Calculated properties

Formula; Space group; Case; measured; Method; Result
RuMoGeSi₃; P4mm; -; -; PET-OMat-S (machine-learned potential); "C44 100.9 GPa; Poisson's ratio (Hill) 0.347"
wurtzite mercury telluride; -; -; "HgTe (F-43m): Poisson's ratio 0.35 (290 K, Hill average from single-crystal stiffnesses), longitudinal speed of sound 2.76 km/s (298 K); HgTe (sphalerite, F-43m): Debye temperature 141 K"; PET-OMAD-S (machine-learned potential); "C44 8.92 GPa; Poisson's ratio (Hill) 0.379; isotropic aggregate VP 2.546 km/s; polycrystalline shear wave velocity 1.125 km/s; Debye temperature from elastic constants 116.0 K"
Au₂CuIn₃; P3̄m1; -; -; SevenNet-l3i5 (machine-learned potential); "C44 15.21 GPa; Poisson's ratio (Hill) 0.419; isotropic aggregate VP 2.865 km/s; polycrystalline shear wave velocity 1.068 km/s; Debye temperature from elastic constants 128.8 K"
β′-AgZn; -; -; C44 54.8 GPa (ultrasonic pulse-echo data of Matsuo 1980); DFT (r2SCAN); "C44 62.43 GPa; Poisson's ratio (Hill) 0.395"
RhPt₂Ni; P3m1; -; -; PET-OMat-S (machine-learned potential); "C44 23.59 GPa; Poisson's ratio (Hill) 0.389; isotropic aggregate VP 4.272 km/s; polycrystalline shear wave velocity 1.819 km/s; Debye temperature from elastic constants 252.1 K"
NaGe₂; P3̄m1; -; -; PET-OMAD-S (machine-learned potential); "C44 10.48 GPa; Poisson's ratio (Hill) 0.290; isotropic aggregate VP 3.615 km/s; polycrystalline shear wave velocity 1.966 km/s; Debye temperature from elastic constants 228.2 K"
NbPt₃; Pm3̄m; -; -; DFT (LDA); "C44 104.3 GPa; Poisson's ratio (Hill) 0.355; isotropic aggregate VP 4.760 km/s; polycrystalline shear wave velocity 2.254 km/s; Debye temperature from elastic constants 305.2 K"
K₂OsMoO₆; P4/mmm; -; -; PET-OMat-S (machine-learned potential); "C44 87.44 GPa; Poisson's ratio (Hill) 0.247; isotropic aggregate VP 7.120 km/s; polycrystalline shear wave velocity 4.125 km/s; Debye temperature from elastic constants 590.8 K"
W₂MoO₉; P3̄m1; -; -; MACE-MPA-0 (machine-learned potential); C44 179.0 GPa
Y2CaSe4; Fd-3m; -; -; DFT (PBE); "C44 18.77 GPa; Poisson's ratio (Hill) 0.393; isotropic aggregate VP 3.927 km/s; polycrystalline shear wave velocity 1.652 km/s; Debye temperature from elastic constants 177.2 K"
Na₂MgF₄; I4/mmm; -; -; PET-MAD-S 1.6 (machine-learned potential); "C44 27.29 GPa; Poisson's ratio (Hill) 0.262; isotropic aggregate VP 6.218 km/s; polycrystalline shear wave velocity 3.530 km/s; Debye temperature from elastic constants 504.8 K"
mercury sulfide (HgS); P6₃mc; initialized in form 2 of P63mc; "HgS (cinnabar, P3121): longitudinal speed of sound 2.4 km/s, transverse speed of sound 1.27 km/s; HgS (phase not stated): Debye temperature 152 K (calorimetric, extrapolated to 0 K)"; DFT (PBEsol); "C44 13.27 GPa; energy per atom referenced to form 1 in space group P63mc 0.05 meV per atom; Poisson's ratio (Hill) 0.379; isotropic aggregate VP 3.269 km/s; polycrystalline shear wave velocity 1.441 km/s; Debye temperature from elastic constants 164.4 K"